DFT results

monoclinic NiPtO3 (P2_1/c) was studied in r²SCAN+U, where its modulus of rigidity (G) equals 88 GPa and its E-modulus equals 232 GPa. Within r²SCAN, rhombohedral MgSiN2 (R-3m) is found to have a modulus of rigidity (G) of 207 GPa and an E-modulus of 484 GPa. Measurements on MgSiN2 (Pna21) find a shear modulus of 113 GPa (powder) and a Young's modulus of 281 GPa (powder). Within r²SCAN, Zr37N38 (R-3) is found to have a modulus of rigidity (G) of 158 GPa and an E-modulus of 393 GPa. Within r²SCAN+rVV10, rhombohedral Li2SbAsO6 (R3) is found to have a modulus of rigidity (G) of 44 GPa and an E-modulus of 115 GPa. monoclinic Cu2ZnSiTe3S (Cm) was studied in r²SCAN, where its modulus of rigidity (G) equals 30 GPa and its E-modulus equals 77 GPa. Within r²SCAN, trigonal CoNiGaSnGe (P3m1) is found to have a modulus of rigidity (G) of 47 GPa and an E-modulus of 127 GPa. Within r²SCAN+rVV10, monoclinic In2AlN3 (Cc) is found to have a modulus of rigidity (G) of 75 GPa and an E-modulus of 195 GPa. Within PBEsol, hexagonal Hf5In2B8 (P-6m2) is found to have a modulus of rigidity (G) of 93 GPa and an E-modulus of 239 GPa. trigonal Lu2HfN3 (P-3m1) was studied in r²SCAN, where its modulus of rigidity (G) equals 172 GPa and its E-modulus equals 408 GPa. Within r²SCAN, orthorhombic BaMgO2 (Cmcm) is found to have a modulus of rigidity (G) of 45 GPa and an E-modulus of 117 GPa. triclinic CsSe4S5 (P-1) was studied in r²SCAN+rVV10, where its modulus of rigidity (G) equals 4 GPa and its E-modulus equals 11 GPa. Ca3AsTe (I4/mmm) was studied in r²SCAN, where its modulus of rigidity (G) equals 30 GPa and its E-modulus equals 72 GPa. Within r²SCAN+rVV10, trigonal InSiAsO6 (P312) is found to have a modulus of rigidity (G) of 116 GPa and an E-modulus of 295 GPa. tetragonal NaSr2Co8Al8 (P4/mmm) was studied in r²SCAN, where its modulus of rigidity (G) equals 36 GPa and its E-modulus equals 84 GPa. Within r²SCAN, orthorhombic SrY2PO2N3 (Fmm2) is found to have a modulus of rigidity (G) of 104 GPa and an E-modulus of 256 GPa. Within r²SCAN+rVV10, trigonal CuZn2ScO4 (P-3m1) is found to have a modulus of rigidity (G) of 44 GPa and an E-modulus of 122 GPa. Within r²SCAN+rVV10, rhombohedral K12Hg2AsTe5 (R-3m) is found to have a modulus of rigidity (G) of 8 GPa and an E-modulus of 21 GPa. ternary skutterudite Rh2Ge3Se3 (R-3) was studied in r²SCAN, where its modulus of rigidity (G) equals 68 GPa and its E-modulus equals 169 GPa. Zr8Ge2C7 (P-3m1) was studied in r²SCAN, where its modulus of rigidity (G) equals 138 GPa and its E-modulus equals 336 GPa. rhombohedral LiZnSnSbO6 (R3) was studied in r²SCAN+rVV10, where its modulus of rigidity (G) equals 42 GPa and its E-modulus equals 115 GPa. monoclinic Co3FeNbTe4 (Cm) was studied in r²SCAN, where its modulus of rigidity (G) equals 27 GPa and its E-modulus equals 70 GPa. Within r²SCAN, trigonal Mn2Au2OS3 (P3m1) is found to have a modulus of rigidity (G) of 21 GPa and an E-modulus of 58 GPa. BaLaPd2 (P21/m) was studied in r²SCAN, where its modulus of rigidity (G) equals 15 GPa and its E-modulus equals 41 GPa. Within r²SCAN, cubic CeTh3O8 (Pm-3m) is found to have a modulus of rigidity (G) of 88 GPa and an E-modulus of 230 GPa.